Computed values

We ran HSE06 on RbAu2AsSe4 (space group I222) (at 1.5 GPa) and found that its lattice parameter a is 6.497 Å, its b lattice parameter is 8.148 Å, its cell length c is 8.760 Å, its theoretical density is 6.232 g cm⁻³, its mean nearest-neighbor separation is 2.515 Å and its avg. NN distance at the As site (4 neighbors) is 2.341 Å.
When rhombohedral BaMgPdCd (space group R3m) is calculated with r2SCAN, the lattice parameter a is 4.778 Å, the cell length c is 17.29 Å, the theoretical density is 5.544 g cm⁻³ and the mean nearest-neighbor separation is 2.907 Å.
We ran r²SCAN+D3(BJ) on trigonal nickel diselenide (space group P-3m1) and found that its lattice parameter a is 3.541 Å, its cell length c is 4.963 Å, its theoretical density is 6.675 g cm⁻³, its mean nearest-neighbor separation is 2.380 Å, its shortest Ni nearest-neighbour distance is 2.380 Å and its distance from Ni to its farthest first-shell neighbor is 2.380 Å. Measurements on NiSe2 (pyrite, Pa-3) find a density of 6.792 g/cm³ (powder, X-ray).
We ran r2SCAN on HfZr2TiN2 (space group Pm) and found that its lattice parameter a is 5.275 Å, its b lattice parameter is 3.224 Å, its cell length c is 5.286 Å, its theoretical density is 8.074 g cm⁻³, its mean nearest-neighbor separation is 2.175 Å and its ∠(a, c) of the conventional cell is 92.01 degrees.
When tetragonal Ru₂Al₃ (space group I4/mmm) is calculated with r2SCAN, the lattice parameter a is 3.077 Å, the cell length c is 14.28 Å, the theoretical density is 6.954 g cm⁻³ and the mean nearest-neighbor separation is 2.540 Å.
We ran r2SCAN on orthorhombic NaIn₂I₃ (space group Immm) and found that its lattice parameter a is 4.721 Å, its b lattice parameter is 6.854 Å, its cell length c is 14.76 Å, its theoretical density is 4.405 g cm⁻³, its mean nearest-neighbor separation is 3.327 Å and its average bond length from I to its 6 closest atoms is 3.419 Å.
We ran r²SCAN+rVV10 on α-germanium(II) selenide (space group Pnma) and found that its lattice parameter a is 11.01 Å, its b lattice parameter is 3.804 Å, its cell length c is 4.538 Å, its theoretical density is 5.299 g cm⁻³, its mean nearest-neighbor separation is 2.555 Å and its shortest Se nearest-neighbour distance is 2.555 Å. In experiments on it, a = 4.44, b = 3.86, c = 10.81 Å (orthorhombic layered, on the paper's own axes) and the density is 5.6 g/cm³.
We ran HSE06 on hexagonal barium zirconium oxide (space group P6₃/mmc) and found that its lattice parameter a is 5.999 Å, its cell length c is 14.78 Å, its theoretical density is 5.984 g cm⁻³, its mean nearest-neighbor separation is 2.228 Å and its average bond length from Ba to its 9 closest atoms is 2.964 Å. Measurements on BaZrO3 (cubic, Pm-3m) find a density of 6.26 g/cm³ (theoretical (X-ray) density).
When trigonal Sn₅Ge₄Si₃ (space group P3m1) is calculated with r2SCAN, the lattice parameter a is 4.211 Å, the cell length c is 21.05 Å, the theoretical density is 4.974 g cm⁻³ and the mean nearest-neighbor separation is 2.561 Å.
We ran HSE06 on orthorhombic Sc₆AlN₇ (space group Immm) and found that its lattice parameter a is 3.127 Å, its b lattice parameter is 4.460 Å, its cell length c is 21.89 Å, its theoretical density is 4.295 g cm⁻³ and its mean nearest-neighbor separation is 2.192 Å.
We ran r2SCAN on monoclinic Pb₃Sn₃Se₂Te₄ (space group C2/m) (biaxially strained by -1.5% in the (010) plane) and found that its lattice parameter a is 19.32 Å, its b lattice parameter is 4.512 Å, its cell length c is 8.875 Å, its theoretical density is 7.282 g cm⁻³, its mean nearest-neighbor separation is 3.071 Å and its shortest Se nearest-neighbour distance is 2.989 Å.
We ran HSE06 on monoclinic In₂Al₃GaAs₄P₂ (space group Cm) and found that its lattice parameter a is 21.20 Å, its b lattice parameter is 4.063 Å, its cell length c is 7.034 Å, its theoretical density is 4.310 g cm⁻³, its mean nearest-neighbor separation is 2.467 Å and its ∠(a, c) of the conventional cell is 109.4 degrees.
When monoclinic KO₃Cl is calculated with HSE06, the lattice parameter a is 4.665 Å, the b lattice parameter is 5.663 Å, the cell length c is 7.218 Å, the theoretical density is 2.266 g cm⁻³, the mean nearest-neighbor separation is 1.745 Å and the ∠(a, c) of the conventional cell is 109.6 degrees. When it is measured, a = 4.657, b = 5.591, c = 7.099 Å (single crystal, single-crystal X-ray diffraction, on the paper's own axes) and the density is 2.338 g/cm³ (monoclinic).
We ran PBEsol on trigonal ytterbium oxide selenide (space group P-3m1) and found that its lattice parameter a is 3.713 Å, its theoretical density is 9.261 g cm⁻³ and its mean nearest-neighbor separation is 2.355 Å. In experiments on it, a = 3.754 Å (single crystal, 100 K, single-crystal X-ray diffraction).
We ran HSE06 on monoclinic K₂Li₂PtO₄ (space group C2/m) (under uniaxial strain of -0.5% in the [001] direction) and found that its lattice parameter a is 11.80 Å, its b lattice parameter is 3.237 Å, its cell length c is 5.977 Å, its theoretical density is 5.395 g cm⁻³, its mean nearest-neighbor separation is 2.062 Å and its shortest O nearest-neighbour distance is 1.831 Å.
When orthorhombic ZnBiI (space group Cmcm) is calculated with r²SCAN+D3(BJ), the lattice parameter a is 4.782 Å, the b lattice parameter is 20.91 Å, the cell length c is 4.294 Å, the theoretical density is 6.208 g cm⁻³, the mean nearest-neighbor separation is 2.683 Å and the shortest Zn nearest-neighbour distance is 2.677 Å.